Simulation summary

formula & space group & case & functional & remark & computed band-gap energy [eV] & experiment \\
\hline
Nb$_5$TaO$_{15}$ & P1 & - & HSE06@PBE & - & 4.61 & - \\
GaAl$_5$N$_6$ & P31m & (10$\bar{1}$0)-oriented surface, film 4.7 angstroms in thickness & HSE06@PBE & - & 3.16 & - \\
SiO2 & Pna21 & (010) surface, 10.6 Å film & HSE06@PBE & - & 5.66 & bulk SiO2 (amorphous, fused silica): band gap 9.0 eV (298 K) \\
delafossite InAgO$_2$ & R$\bar{3}$m & (11$\bar{2}$0)-oriented surface, film 8.2 angstroms in thickness & HSEsol & - & 1.66 & bulk InAgO2 (R-3m): band gap 2.0 eV \\
AlSc$_3$N$_4$ & R$\bar{3}$m & (11$\bar{2}$0)-oriented surface, film 7.8 angstroms in thickness & PBE & - & 0.21 & - \\
YLaO$_3$ & P3m1 & (11$\bar{2}$0)-oriented surface, film 3.8 angstroms in thickness & PBE0@PBE & - & 5.02 & - \\
Sn$_2$SSe & R$\bar{3}$m & - & PBEsol & - & 0.00 & - \\
orthorhombic CaH$_2$ & - & (010)-oriented surface, film 7.1 angstroms in thickness & PBE0@PBE & doubtful: the step to a band edge, which was taken from another method's bands, may not hold here & 4.65 & - \\
wurtzite CdS & P63mc & (11-20) surface, 6.2 Å film & HSE06@PBE & - & 2.97 & bulk CdS (P63mc): band gap 2.42 eV \\
SnS & Pnma & (010)-oriented surface, film 8.0 angstroms in thickness & LDA & - & 1.04 & bulk SnS (orthorhombic, Pnma): band gap 1.08 eV (single crystal, 300 K, indirect, optical absorption) \\
CdMgSSe & P3m1 & - & HSE06@PBE & - & 2.65 & - \\
SnSSe & P2/m & free-standing 2D crystal, 2L & HSE06@PBE & - & 1.42 & SnSSe (alloy, P-3m1): band gap 1.59 eV (nanostructure, diffuse reflectance) \\
CuIrGe$_2$ & Pnnm & - & PBEsol & - & 0.00 & - \\
Zn$_2$HgSeTe$_2$ & Imm2 & (100)-oriented surface, film 6.4 angstroms in thickness & HSE06@PBE & - & 2.03 & - \\
RbBr & Pm$\bar{3}$m & (110)-oriented surface, film 22.4 angstroms in thickness & HSE06@PBE & - & 5.00 & bulk RbBr (rocksalt, Fm-3m): band gap 7.4 eV \\
cubic ZrOS & - & (001)-oriented surface, film 8.5 angstroms in thickness & HSE06@PBE & - & 3.25 & - \\
HgGeNAs & P3m1 & (11$\bar{2}$0)-oriented surface, film 7.7 angstroms in thickness & PBE & - & 0.94 & - \\
B2 YMg & Pm$\bar{3}$m & (110)-oriented surface, film 10.8 angstroms in thickness & PBEsol & - & 0.00 & - \\
beta-NaFeO2-type MgSiN$_2$ & - & (100)-oriented surface, film 13.2 angstroms in thickness & PBE & - & 2.29 & bulk MgSiN2 (wurtzite-type superstructure, orthorhombic, Pna21): band gap 5.6 eV (powder, X-ray absorption and emission spectroscopy) \\
ZnMgSe$_2$ & P4/mmm & (110)-oriented surface, film 10.9 angstroms in thickness & PBE & - & 0.00 & - \\
GeBi2S2Te2 & R3m & - & r2SCAN+rVV10 & doubtful: the gap is so narrow that the bands may be crossed or inverted & 0.12 & - \\
Ga$_3$In$_3$Se$_2$STe$_3$ & - & free-standing 2D crystal & HSE06 & - & 1.06 & - \\
TaNbP4 & Cm & (010) surface, 4.9 Å film & PW91 & - & 0.00 & - \\
Al$_6$AsP$_2$Sb$_3$ & P31m & - & HSE06@PBE & - & 0.86 & - \\
MgNaF$_3$ & Cmcm & - & PBEsol & - & 6.73 & - \\
MgCaF$_4$ & P4/mmm & - & PBE0@PBE & - & 9.13 & - \\
delta′-Ti$_2$N & - & (100)-oriented surface, film 10.3 angstroms in thickness & PW91 & - & 0.00 & - \\
Mg2Cl3Br & P-6m2 & - & HSE03 & - & 3.93 & - \\
Si2GeO6 & C222 & - & revPBE & - & 4.69 & - \\
CaCsBr$_3$ & P6$_3$/mmc & (10$\bar{1}$0)-oriented surface, film 20.0 angstroms in thickness & RPBE & - & 4.47 & - \\
GeSi$_3$ & Cmcm & - & HSE06 & - & 1.10 & - \\
SnAuLu & F$\bar{4}$3m & (110)-oriented surface, film 4.7 angstroms in thickness & r2SCAN & - & 0.32 & - \\